Calculated properties

With r²SCAN, we obtain for Ti3Se (space group Cmcm) an atomic volume of 16.3 Å³/atom.
With r²SCAN, we obtain for Bi2Y3Te (space group I4/mmm) an atomic volume of 30.8 Å³/atom.
Calculations on Pd2Nb (space group Immm) with r²SCAN yield an atomic volume of 15.6 Å³/atom.
With r²SCAN, we obtain for Hf2ZrC2 (space group R-3m) an atomic volume of 15.2 Å³/atom.
Calculations on Sn2K5 (space group R-3m) with r2SCAN+rVV10 yield an atomic volume of 37.8 Å³/atom.
With r²SCAN, we obtain for Sn2CuCoSc2 (space group P3m1) an atomic volume of 18.9 Å³/atom.
As measured, CuLa3GeSe7 (P63) has a volume of 25.46 Å³/atom (diffraction). Calculations on CuLa3GeSe7 (space group P63) with r2SCAN+rVV10 yield an atomic volume of 25.5 Å³/atom.
Calculations on Fe2SrP2 (space group I4/mmm) with r2SCAN+rVV10 yield an atomic volume of 17.5 Å³/atom.
Experimentally, V7O13 (P-1) has a volume of 9.93 Å³/atom (diffraction). With r2SCAN+U, we obtain for Magnéli phase V7O13 an atomic volume of 10.1 Å³/atom.
With r²SCAN, we obtain for L21 FeRu2Si an atomic volume of 12.7 Å³/atom.
With r²SCAN, we obtain for HfAg2Te3 (space group C2/m) an atomic volume of 28.4 Å³/atom.
Calculations on PbLi2GeS4 (space group I-42m) with HSE06 yield an atomic volume of 20.8 Å³/atom.
Calculations on TmNaGeO4 (space group Pnma) with r²SCAN yield an atomic volume of 13.4 Å³/atom.
With r2SCAN+rVV10, we obtain for MoW3S8 (space group P-6m2) an atomic volume of 18.1 Å³/atom.
With r2SCAN+rVV10, we obtain for Ag3TaSe4 (space group P-43m) an atomic volume of 29.1 Å³/atom.
With r2SCAN+D4, we obtain for Sc2CI2 (space group R-3m) an atomic volume of 23.4 Å³/atom.
Calculations on Sn2Al2La3 (space group Immm) with r2SCAN+rVV10 yield an atomic volume of 28.9 Å³/atom.
Calculations on Cd3Te2S (space group Cc) with r²SCAN yield an atomic volume of 31.6 Å³/atom.
With r²SCAN, we obtain for CdHf2N (space group Cmcm) an atomic volume of 16.4 Å³/atom.
With r2SCAN+rVV10, we obtain for InSr4O5 (space group I4) an atomic volume of 16.6 Å³/atom.
Calculations on Fe3ZrSi2 (space group P6/mmm) with r²SCAN yield an atomic volume of 13.5 Å³/atom.
With r2SCAN+rVV10, we obtain for Ca5Al2Bi6 (space group Pbam) an atomic volume of 30.5 Å³/atom.
Experiment gives Cu5Sr (P6/mmm) a volume of 16.21 Å³/atom (diffraction). With optB86b-vdW, we obtain for CaCu5-type Cu5Sr (space group P6/mmm) an atomic volume of 15.8 Å³/atom.
When AlSr3As3 (Cmce) is measured, the volume is 28.48 Å³/atom (200 K, diffraction). With r²SCAN, we obtain for AlSr3As3 (space group Cmce) an atomic volume of 28.8 Å³/atom.